When Gd-211 (BaCuGd2O5) is calculated with HSE06, the theoretical least direct gap is 3.75 eV.
When NaCl-type BaTe is calculated with PBE0, the theoretical least direct gap is 3.40 eV.
When triclinic In2O16Rb2Te6 [No. 2] (geometry optimized with r2SCAN) is calculated with HLE17, the theoretical least direct gap is 3.65 eV.
We ran HISS on cadmium ferrite (CdFe2O4) (after r2SCAN+U structural relaxation) and found that its theoretical least direct gap is 4.41 eV. As measured, CdFe2O4 (alloy, Fd-3m) has a smallest direct gap of 2.1 eV (film, 130 nm, optical absorption).
We ran r2SCAN+D4 on hexagonal Ba3O9Sb2Zn [No. 194] and found that its theoretical least direct gap is 3.15 eV.
We ran rev-vdW-DF2 on orthorhombic Se2Si and found that its theoretical least direct gap is 1.67 eV.
We ran PBE on cubic KO3Ta and found that its theoretical least direct gap is 2.78 eV. As measured, KO3Ta (Pm-3m) has a smallest direct gap of 4.15 eV (295 K, spectroscopic ellipsometry).
When scheelite-type BaMoO4 [No. 88] is calculated with r2SCANh, the theoretical least direct gap is 5.44 eV. Experiment gives it a band gap of 4.43 eV (Urbach fit of absorption edge).
We ran CAM-B3LYP on orthorhombic I3PbTl [No. 63] (after r2SCAN+rVV10 structural relaxation) and found that its theoretical least direct gap is 5.30 eV. In the lab, I3PbTl (Cmcm) shows a band gap of 2.3 eV.
When wurtzite MgTe [P63mc] is calculated with LAK, the theoretical least direct gap is 3.23 eV. Experiment gives MgTe (P63mc) a band gap of 3.49 eV (β, wurtzite, direct).
We ran RPBE on monoclinic O3Pb2 [No. 14] and found that its theoretical least direct gap is 1.14 eV.
When KNb3O8 [Cmcm] (on the r2SCAN structure) is calculated with G₀W₀@r2SCAN, plus r2SCAN's shift by spin-orbit coupling, the theoretical least direct gap is 4.80 eV.
We ran r2SCANh on Ba2CoWO6 [Fm-3m] and found that its theoretical least direct gap is 2.81 eV.
When perovskite BaS3Zr is calculated with PBE0, the theoretical least direct gap is 2.47 eV. Experimentally, it has a band gap of 1.92 eV (single crystal, 295 K, band-to-band photoluminescence).
We ran PBE+D3 on tetragonal EuGeLi2S4 [No. 121] and found that its theoretical least direct gap is 0.17 eV.
We ran G₀W₀@HSE06 on orthorhombic BaS5Sn2 [No. 56] (after r2SCAN+rVV10 structural relaxation) and found that its theoretical least direct gap is 3.04 eV.
We ran r2SCAN on pyrite-type RuSe2 and found that its theoretical least direct gap is 0.80 eV.
When GaP (geometry optimized with r2SCAN) is calculated with G₀W₀@r2SCAN, the theoretical least direct gap is 2.89 eV. In the lab, GaP (F-43m) shows a smallest direct gap of 2.77 eV (298 K, spectroscopic ellipsometry).
When monoclinic CrO4Pb is calculated with rVV10, the theoretical least direct gap is 1.83 eV. Experimentally, CrO4Pb (P21/c) has a band gap of 2.3 eV.
When EuF3 [Pnma] is calculated with r2SCAN0, the theoretical least direct gap is 6.61 eV.
When rutile F2Mg is calculated with r2SCANh, the theoretical least direct gap is 9.22 eV. In experiments on F2Mg (P42/mnm), the band gap is 12.4 eV (reflectance).
When AsGa (geometry optimized with r2SCAN) is calculated with LAK, the theoretical least direct gap is 1.42 eV. Experimentally, it has a band gap of 1.43 eV (bulk).
We ran DD-RSH-CAM with spin-orbit coupling on monoclinic AsRb3S11Ta2 [No. 9] (after r2SCAN+rVV10 structural relaxation) and found that its theoretical least direct gap is 3.52 eV. When AsRb3S11Ta2 (Cc) is measured, the optical gap is 2.21 eV (powder, electronic absorption spectroscopy).
We ran r2SCANh on monoclinic InKS2 [No. 15] (after r2SCAN+rVV10 structural relaxation) and found that its theoretical least direct gap is 3.31 eV.
When perovskite KNiF3 [Pm-3m] is calculated with HSEsol, the theoretical least direct gap is 5.99 eV. As measured, it has a band gap of 6.2 eV (cubic perovskite, approximate value).
We ran G₀W₀@PBE on monoclinic AlCaN3Si [No. 9] (geometry optimized with r2SCAN) and found that its theoretical least direct gap is 5.45 eV. As measured, AlCaN3Si (orthorhombic, Cmc21) has a band gap of 4.91 eV.
We ran HSE06 on Si2ON2 [Cmc21] and found that its theoretical least direct gap is 6.58 eV.
When kyawthuite (BiO4Sb) is calculated with PBEsol, the theoretical least direct gap is 2.78 eV.
When tetragonal F2HK is calculated with r2SCAN0, the theoretical least direct gap is 10.65 eV.
We ran r2SCAN0 on rhombohedral Ni3O6Te [No. 146] (after r2SCAN+U structural relaxation) and found that its theoretical least direct gap is 4.71 eV. In the lab, it shows an optical gap of 2.6 eV (roughly, the onset of strong interband transitions, at 4.2 and 300 K, from optical transmittance, on a single crystal).
When Eu2ZnGe2OS6 [P-421m] is calculated with B3LYP, the theoretical least direct gap is 2.02 eV. Experiment gives it a band gap of 2.35 eV (powder, diffuse reflectance).
We ran B3LYP on celestine (SrSO4) [Pnma] and found that its theoretical least direct gap is 8.22 eV.